In experiments on HfSi2 (Cmcm), the density is 8.03 g/cm³ (theoretical density) and a = 3.672, b = 14.57, c = 3.641 Å (diffraction, on the paper's own axes). At the DFT (r2SCAN) level, ZrSi2-type HfSi2 shows a calculated density of 8.024 g/cm3, an avg. NN distance rNN of 2.554 Å, a unit cell dimension a of 3.656 Å, a unit cell dimension b of 14.59 Å, a c of 3.642 Å and a mean bond length between the Hf site and its 10 nearest neighbours of 2.781 Å.
At the DFT-PBEsol level, Sr5Bi3 [P63/mcm] (+1.5% strain along [11-20], no Poisson relaxation) shows an avg. NN distance rNN of 3.371 Å, a minimum first-shell distance around Sr of 3.313 Å and a maximum distance from Sr to its first-shell neighbors of 4.145 Å.
Experiment gives Li2IrIn (Fm-3m) at ambient pressure a volume of 17.01 Å³/atom (diffraction). According to PET-OMat-S (machine-learned potential), Li2IrIn [F-43m] (at 5 GPa) has an average volume per atom of 14.9 Å³ per atom.
According to DFT (LDA), ScTa [P-3m1] (on the lattice of TiTa) has a density of electronic states g(E) within roughly 0.2 eV on either side of the Fermi level of 1.083 states/eV per atom and an average Fermi velocity of 2.509 10⁵ m/s.
At the revTPSS level, CaPbCl4 [P4/nmm] shows a reciprocal of the direction-averaged inverse hole effective mass of 1.742 m₀.
According to PET-MAD-S 1.6+D3(BJ) (machine-learned potential), 2H-AgGaO2 ((0001) in-plane biaxial strain of -3.6%) has a strain energy of 33.93 meV per atom and a mean in-plane stress (negative in compression) of -13.80 GPa.
At the DFT-PBE level, Zr2NS [P4/mmm] shows an average volume per atom of 15.0 Å³ per atom.
At the MACE-MPA-0 (machine-learned potential) level, LiCaPbNbO6 [F-43m] (remark: without LO-TO splitting) shows a maximum zone-center phonon frequency (no LO-TO splitting) of 793 cm⁻¹.